DFT results

Crystal; Space group; Case; measured; Theory; Remark; Result
Ni3B; Cmcm; -; -; DFT-r2SCAN; -; average DOS within approximately ±0.2 eV of the Fermi level 0.635 states/eV per atom
Pd2NiAu; R-3m; (11-20)-oriented surface, thickness t = 4.1 Å; -; HSE12s; doubtful: the run may have ended in a false, metastable or unconverged electronic or spin state; "average DOS within approximately ±0.2 eV of the Fermi level 0.308 states/eV per atom; spin polarization ratio near the Fermi energy -33.05 %; maximum spin magnetic moment on a single atom 1.411 μB"
Mg4SnSb; P4/mmm; -; -; BEEF-vdW; -; average DOS within approximately ±0.2 eV of the Fermi level 0.442 states/eV per atom
MgHf4Zr5; P4/mmm; -; -; DFT (LDA); -; average DOS within approximately ±0.2 eV of the Fermi level 1.331 states/eV per atom
L10 NiFe; P4/mmm; -; NiFe (alloy, Fm-3m): ordered moment = 2.6 μB (for Fe, neutron diffuse scattering); DFT-PBEsol; -; "average DOS within approximately ±0.2 eV of the Fermi level 0.650 states/eV per atom; average band velocity magnitude at E_F 4.566 10⁵ m/s; spin polarization ratio near the Fermi energy -29.81 %; maximum spin magnetic moment on a single atom 2.534 μB"
PtAu4Cu5; P4/mmm; (110) surface, 7.9 Å film; -; DFT-HSE06; doubtful; average DOS within approximately ±0.2 eV of the Fermi level 0.266 states/eV per atom
CaY5Ru4; P4/mmm; -; -; DFT-r2SCAN; -; average DOS within approximately ±0.2 eV of the Fermi level 0.580 states/eV per atom
NbMoPd4; Pmmm; -; -; MS0; -; average DOS within approximately ±0.2 eV of the Fermi level 0.605 states/eV per atom
Zr3Pt2PdZn3; P-62m; (10-10)-oriented surface, thickness t = 6.2 Å; -; r2SCAN+SOC; -; average DOS within approximately ±0.2 eV of the Fermi level 0.791 states/eV per atom
ZnSnBi2; I-42d; -; -; r2SCAN+SOC; -; average DOS within approximately ±0.2 eV of the Fermi level 0.110 states/eV per atom
Ti5Se4; I4/m; (001) surface, 5.1 Å film; -; DFT-HSE06; -; average DOS within approximately ±0.2 eV of the Fermi level 0.454 states/eV per atom
HfZrV2S8; C2/m; sheet, 1 layer; -; r2SCAN+D3(BJ); -; "average DOS within approximately ±0.2 eV of the Fermi level 0.307 states/eV per atom; spin polarization ratio near the Fermi energy 94.25 %; maximum spin magnetic moment on a single atom 1.202 μB"
Rh2PdZn3; P4/mmm; (101)-oriented surface, thickness t = 11.3 Å; -; DFT-PBEsol; -; average DOS within approximately ±0.2 eV of the Fermi level 0.562 states/eV per atom
PdNi4; -; (110) film, about 8 Å thick ({210} on the underlying cubic axes), with Co for the outermost Ni; -; HSEsol; -; "average DOS within approximately ±0.2 eV of the Fermi level 0.249 states/eV per atom; spin polarization ratio near the Fermi energy -16.14 %; maximum spin magnetic moment on a single atom 2.098 μB"
CaInF6; Fm-3m; (001) surface, 4.3 Å film; -; DFT (LDA); -; average DOS within approximately ±0.2 eV of the Fermi level 2.455 states/eV per atom
V5Mo4; I4/mmm; -; -; DFT-HSE06; -; average DOS within approximately ±0.2 eV of the Fermi level 0.797 states/eV per atom
La2NiS; Cmcm; (001)-oriented surface, thickness t = 6.2 Å; -; DFT-HSE06; doubtful; average DOS within approximately ±0.2 eV of the Fermi level 0.346 states/eV per atom
V3Ru; Cmcm; -; -; HSE03; -; average DOS within approximately ±0.2 eV of the Fermi level 0.435 states/eV per atom
Sr2Pd4As3; I-4m2; (100) surface, 8.5 Å film; -; DFT-HSE06; doubtful; average DOS within approximately ±0.2 eV of the Fermi level 0.368 states/eV per atom
CaSc4Pd5; -; (110) film, about 9 Å thick (on the ordered crystal's own axes), with La for the outermost Ca; -; DFT-PBEsol; -; average DOS within approximately ±0.2 eV of the Fermi level 0.644 states/eV per atom
In3PAs2; P-3m1; (10-10) surface, 10.2 Å film; -; MS-B86bl; doubtful; average DOS within approximately ±0.2 eV of the Fermi level 0.489 states/eV per atom
LaNi2Zn5; Immm; (010)-oriented surface, thickness t = 7.2 Å; -; DFT-PBEsol; -; average DOS within approximately ±0.2 eV of the Fermi level 0.535 states/eV per atom
Ti6RuCu5; Cmm2; (010)-oriented surface, thickness t = 19.6 Å; -; HISS; -; average DOS within approximately ±0.2 eV of the Fermi level 0.535 states/eV per atom
Sc4Ir2Si; R-3m; (0001)-oriented surface, thickness t = 14.6 Å; -; DFT-HSE06; -; average DOS within approximately ±0.2 eV of the Fermi level 0.454 states/eV per atom
NbAuAl; I4mm; (110)-oriented surface, thickness t = 8.4 Å; -; WC; -; average DOS within approximately ±0.2 eV of the Fermi level 0.570 states/eV per atom
AsP; R-3m; 2D sheet, thickness of 3 layers; -; DFT (LDA); -; average DOS within approximately ±0.2 eV of the Fermi level 0.134 states/eV per atom
Mg3ZnAl3Ge2; P-62m; (10-10)-oriented surface, thickness t = 5.8 Å; -; DFT-r2SCAN; -; average DOS within approximately ±0.2 eV of the Fermi level 0.514 states/eV per atom
Au4Al; I4/m; -; -; BLYP; -; average DOS within approximately ±0.2 eV of the Fermi level 0.292 states/eV per atom
WTiSiGe3; C2; (100) surface, 10.5 Å film; -; MGGAC; -; average DOS within approximately ±0.2 eV of the Fermi level 0.436 states/eV per atom
MnCoNi2; I4/mmm; (100)-oriented surface, thickness t = 5.2 Å; -; DFT-HSE06; -; "average DOS within approximately ±0.2 eV of the Fermi level 0.310 states/eV per atom; spin polarization ratio near the Fermi energy -22.17 %; maximum spin magnetic moment on a single atom 4.165 μB"
BaMoSbO6; P312; -; -; DFT-PBEsol; -; "average DOS within approximately ±0.2 eV of the Fermi level 0.280 states/eV per atom; VRH shear modulus G 33.13 GPa; VRH Young's modulus 87.90 GPa; C11 193.6 GPa; C12 108.9 GPa; C13 43.47 GPa"
Nb5Mn4Ru; P4/mmm; (110)-oriented surface, thickness t = 6.5 Å; -; HISS; -; "average DOS within approximately ±0.2 eV of the Fermi level 0.394 states/eV per atom; spin polarization ratio near the Fermi energy -8.91 %; maximum spin magnetic moment on a single atom 3.722 μB"